First-principles data

| formula | symmetry | case | expt. | theory | remark | V/N [Å³/atom] |
|---|---|---|---|---|---|---|
| LaO2 | Fm-3m | - | - | MS1 | - | 15.7 |
| AlB2-type ZrB<sub>2</sub> | - | - | volume 10.18 Å³/atom (diffraction) | MS-PBEl | - | 10.3 |
| NbGeC2 | P3m1 | - | - | SevenNet-l3i5 (machine-learned potential) | - | 13.4 |
| Ti2Sn | P63/mmc | - | volume 17.81 Å³/atom (diffraction) | DFT-LDA | - | 17.2 |
| RuCoAg2Al6 | P3m1 | - | - | r2SCAN+rVV10+SOC | - | 15.7 |
| rhombohedral Ge<sub>4</sub>SiC<sub>3</sub> | #160 | - | - | PET-MAD-S 1.6 (machine-learned potential) | - | 15.0 |
| Ni5GaP | P4/mmm | - | - | PET-OMat-S (machine-learned potential) | - | 11.6 |
| monoclinic NaAuTe<sub>2</sub> | #12 | (001) in-plane biaxial strain of +1% | - | WC | - | 31.6 |
| rhombohedral C<sub>3</sub>H<sub>12</sub>AlN | #160 | - | - | PET-OMat-S+D3(BJ) (machine-learned potential) | - | 9.3 |
| cubic Al | #223 | - | Al (Fm-3m): volume 16.41 Å³/atom (diffraction) | TPSS | - | 16.5 |
| tetragonal Cs<sub>2</sub>CrClBr<sub>5</sub> | #107 | (001) in-plane biaxial strain of +2.4% | - | DFT (r2SCAN) | - | 33.8 |
| stolzite (PbWO<sub>4</sub>) | - | uniaxial [001] strain of +0.5% | unstrained PbWO4 (I41/a): volume 14.87 Å³/atom (1 K, diffraction) | hybrid DFT (HSE06) | - | 15.3 |
| monoclinic In<sub>7</sub>P<sub>6</sub>Sb | #8 | - | - | PET-OMAD-S (machine-learned potential) | - | 26.5 |
| orthorhombic Co<sub>3</sub>Pb | #63 | - | - | DFT (r2SCAN) | doubtful: it relaxed to a cell whose proportions differ from the given one's by over 8% | 14.8 |
| orthorhombic Mn<sub>2</sub>C | #58 | uniaxial [010] strain of -0.8% | - | MACE-MPA-0 (machine-learned potential) | - | 9.3 |
| monoclinic Hg<sub>2</sub>Be<sub>3</sub>Se<sub>3</sub>Te<sub>2</sub> | #8 | - | - | MACE-MPA-0 (machine-learned potential) | - | 24.1 |